First-principles data

Compound & Symmetry & System & experiment & Theory & Volume [Å³/atom] \\
\hline
KAg2SbSe4 & I222 & - & - & GGA-PBE & 31 \\
Cs2CuSb & Cmcm & - & - & r²SCAN & 41 \\
Li2AuSb & F-43m & - & volume = 16.71 Å³/atom (diffraction) & r²SCAN & 18 \\
BiRuTcO6 & P312 & - & - & r²SCAN & 13 \\
Ho2Th2SiSe3 & P4/mmm & - & - & r²SCAN & 25 \\
CsAuCl3 & P-1 & - & CsAuCl3 (Fm-3m): volume = 28.61 Å³/atom (diffraction) & r2SCAN+rVV10 & 29 \\
Li2Cu2HfS4 & Pma2 & - & - & GGA-PBE & 21 \\
Ba2CoTaSe6 & Pnnm & - & - & r2SCAN+rVV10 & 25 \\
NaInF4 & I4_1/amd & - & - & r2SCANh & 12 \\
MgCrAs & P4/nmm & - & - & r2SCAN+rVV10 & 17 \\
YNi3BeB & P6/mmm & - & - & r²SCAN & 12 \\
C15 LaOs2 & - & spin polarisation off & LaOs2 (Fd-3m): volume = 19.29 Å³/atom (diffraction) & GGA-PBE & 19 \\
TiNiGa & P63/mmc & no spin & TiNiGa (P-62m): volume = 14.08 Å³/atom (diffraction) & r²SCAN & 14 \\
Na5Co2F12 & P1 & - & - & r2SCAN+U & 13 \\
Na2TlInF6 & Pc & - & - & r²SCAN & 15 \\
KNb3O4N2 & Cm & no spin & - & r2SCAN+rVV10 & 16 \\